First-principles data

[DFT (LDA)] zinc-blende CdTe (space group F-43m), +1% uniaxial strain along [001]: atomic volume = 32.8 Å^3/atom [observed: unstrained CdTe (F-43m): volume 34.01 Å³/atom (diffraction)]
[PW91] MgCu2-type SrAl2: atomic volume = 23.7 Å^3/atom
[DFT-PBEsol] triclinic Sb4O5S5 (space group P-1): atomic volume = 21.9 Å^3/atom
[PET-OMAD-S (machine-learned potential)] monoclinic CaAgZn (space group C2/m), -0.75% (001) biaxial strain: atomic volume = 21.0 Å^3/atom
[PET-OMat-S (machine-learned potential)] orthorhombic GaAl2P2N (space group Imm2): atomic volume = 17.1 Å^3/atom
[MACE-MPA-0 (machine-learned potential)] double perovskite Ba2CoWO6: atomic volume = 14.1 Å^3/atom [observed: volume 13.33 Å³/atom (diffraction)]
[LAK] orthorhombic ordered Mg0.25Zn0.75S (space group Pmm2): atomic volume = 20.9 Å^3/atom
[r2SCAN+rVV10] monoclinic Al2B4N5P (space group Cm): atomic volume = 12.0 Å^3/atom
[MACE-MPA-0 (machine-learned potential)] rocksalt CsF (space group Fm-3m): atomic volume = 28.3 Å^3/atom [observed: volume 27.11 Å³/atom (diffraction)]
[DFT-PBE] orthorhombic Ca4Co5AsP4 (space group Cmcm): atomic volume = 16.6 Å^3/atom
[DFT-PBE] tetragonal PbCdS2 (space group P4/mmm), under 1.5 GPa: atomic volume = 23.3 Å^3/atom
[DFT-PBEsol] orthorhombic KYHf2Se6 (space group Amm2): atomic volume = 27.8 Å^3/atom
[MACE-MPA-0 (machine-learned potential)] tetragonal Cs2LiInI6 (space group P4/mmm) (remark: doubtful: it relaxed to a cell whose proportions differ from the given one's by over 8%): atomic volume = 45.7 Å^3/atom
[SevenNet-l3i5 (machine-learned potential)] cubic ordered GaSb0.25As0.75 (space group P-43m): atomic volume = 25.2 Å^3/atom
[GFN1-xTB (tight binding)] orthorhombic NbW2ReS8 (space group Pmm2) (remark: doubtful: it relaxed to a cell whose proportions differ from the given one's by over 8%): atomic volume = 16.7 Å^3/atom
[GFN1-xTB (tight binding)] lonsdaleite Ge: atomic volume = 24.3 Å^3/atom [observed: Ge (Fd-3m): volume 22.64 Å³/atom (298 K, diffraction)]